Simulation summary

Ti₂CN [#166], titanium-site tungsten (next to 6 N), 6.25% W; vdW-DF-cx; electronic density of states near the Fermi level (within about 0.4 eV) 0.337 states/eV per atom
ordered FeS₀.₅Se₀.₅ [#99], nanosheet, 2 layers; PBE (remark: doubtful); work function 4.32 eV
CrTaSe4 [Pmn21]; rev-vdW-DF2; calculated bandgap energy 0.00 eV
CuPt-type In₀.₅Al₀.₅P(112̄0), 8.1 Å film; PBE; calculated Eg^dir 1.748 eV; vs expt.: In0.5Al0.5P (alloy, F-43m): smallest direct gap 2.61 eV (film, 6e+17 carriers per cm³, p-type cladding layer in laser structure, photoreflectance)
WC-type molybdenum mononitride [#187]; PBEsol; volume 9.9 Å^3/atom; vs expt.: MoN (P63mc): volume 10.01 Å³/atom (diffraction)
ordered ZnS₀.₅Se₀.₅(101̄0) [#186], 6.7 Å film; LDA; valence band maximum below the vacuum level 5.67 eV
Nb₃B₂ [#127], niobium-site tungsten (6-fold site), 1 in 18; PBE; substitutional energy 0.49 eV
Cu₃VSeS₃ [#160]; PBE; static dielectric constant κ 7.7